Simulation summary

SrPbRu2O6 in I-42m, +2% biaxial strain in the (110) plane
functional: WC
net magnetic moment: 0.30 μB/atom

PdRuCo₈ intermetallic in P2/m, under biaxial strain of -3% in the (010) plane, other dimensions fixed
functional: rev-vdW-DF2
net magnetic moment: 1.13 μB/atom

nickel(II) tungstate in P2/c, uniaxially strained by +1% along [100]
functional: LDA+U
remark: not the ground state
net magnetic moment: 0.33 μB/atom

titanium aluminum antimonide (TiAlSb₂) in P4̄m2
functional: WC
net magnetic moment: 0.23 μB/atom

CrNiAs in P-62m, +1.5% uniaxial strain along [11-20], other dimensions held
functional: LDA
remark: doubtful
net magnetic moment: 0.45 μB/atom
expt.: unstrained CrNiAs (P-62m): saturation moment per atom = 0.3713 μB (powder, 4.2 K, SQUID magnetometry)

yttrium chromium carbide (Y₃CrC₇) in Cmcm
functional: PBE
net magnetic moment: 0.00 μB/atom

NiSnO₂Cl₂, isolated sheet, +1.5% uniaxial strain along the shortest lattice vector, other dimensions fixed
functional: LDA
net magnetic moment: 0.33 μB/atom

CdMn₂GeO₅ in P4/nmm
functional: r2SCAN
net magnetic moment: 0.00 μB/atom

lanthanum manganese aluminum oxide (La₂MnAlO₆) in P4/mmm, under 12 GPa
functional: HSE06
remark: doubtful
net magnetic moment: 0.40 μB/atom

CoCu₂ intermetallic in I4/mmm, (110) in-plane biaxial strain of +2%
functional: PBEsol
net magnetic moment: 0.53 μB/atom

manganese gallium germanide (MnGaGe) in P4/nmm, (100) in-plane biaxial strain of -1%
functional: PBE
net magnetic moment: 0.59 μB/atom
expt.: unstrained MnGaGe (Cu2Sb type, P4/nmm): saturation moment per atom = 0.553 μB

Cd3MnAs2I2 in P3m1, spins alternating (10-10) planes
functional: PBEsol
net magnetic moment: 0.00 μB/atom

manganese phosphorus trisulfide in C2/m, (001) in-plane biaxial strain of -1.5%
functional: rev-vdW-DF2
net magnetic moment: 0.00 μB/atom

copper nickel iron oxide (CuNi₃Fe₈O₁₆) in C2
functional: r2SCAN
net magnetic moment: 0.04 μB/atom

niobium vanadium oxide (NbVO₄) in Pmn2₁, uniaxially strained by +0.75% along [010]
functional: PBE
net magnetic moment: 0.33 μB/atom

Fe₃Co₄Ni₅ intermetallic in Pmmm
functional: PBE
net magnetic moment: 1.49 μB/atom

FeZnPBr in Pm, (100) in-plane biaxial strain of +0.8%
functional: PBE
net magnetic moment: 0.00 μB/atom

lithium vanadium iron oxide (LiV₃Fe₂O₈) in R3m
functional: r2SCAN
net magnetic moment: 0.43 μB/atom

Cr₃RuCN₃ in P3m1, in the unit cell of Mo₃RuCN₃
functional: PBE
net magnetic moment: 0.40 μB/atom

tetragonal perovskite SRO in I4/mcm, uniaxially strained by +1.2% along [100]
functional: WC
net magnetic moment: 0.31 μB/atom
expt.: unstrained SrRuO3 (orthorhombic): saturation moment per atom = 0.28 μB (low temperature)

H₄MnO₂Br₂ in C2/m, uniaxially strained by +3% along [010]
functional: PBEsol
remark: not the ground state
net magnetic moment: 0.56 μB/atom

CdFeTa2O7 in Ima2
functional: r2SCAN
net magnetic moment: 0.00 μB/atom

LaFe₅Ga intermetallic in Pnma
functional: PBE
net magnetic moment: 1.49 μB/atom

FeAg intermetallic in Cmmm
functional: PBE
net magnetic moment: 1.38 μB/atom

lithium cobalt fluoride (LiCoF₄) in P2₁/c, uniaxially strained by +2% along [010]
functional: mBJ
net magnetic moment: 0.00 μB/atom

lithium cobalt oxide (LiCo₂O₄) in Imma
functional: r2SCAN
net magnetic moment: 0.00 μB/atom

CoIr3Ni2Si3 in I-4m2
functional: LDA
net magnetic moment: 0.15 μB/atom

Mn₈Fe₅Ni₃ intermetallic in P4/mmm
functional: PBE
net magnetic moment: 1.86 μB/atom

iron gallium telluride (FeGa₂Te₄) in P4̄2m, (001) in-plane biaxial strain of +3%
functional: PBE
remark: not the ground state
net magnetic moment: 0.55 μB/atom

manganese tin carbide (Mn₃SnC) in Pm3̄m
functional: PBE
net magnetic moment: 0.61 μB/atom
expt.: saturation moment per atom = 0.42 μB (perovskite, ferromagnetic, per Mn atom)

silver cobalt chromium oxide (Ag₂CoCrO₄) in C2/m
functional: r2SCAN
net magnetic moment: 0.38 μB/atom

vanadium tungsten oxide (VWO₅) in Pmn2₁, under biaxial strain of +2.4% in the (001) plane, other dimensions fixed
functional: PBEsol
net magnetic moment: 0.12 μB/atom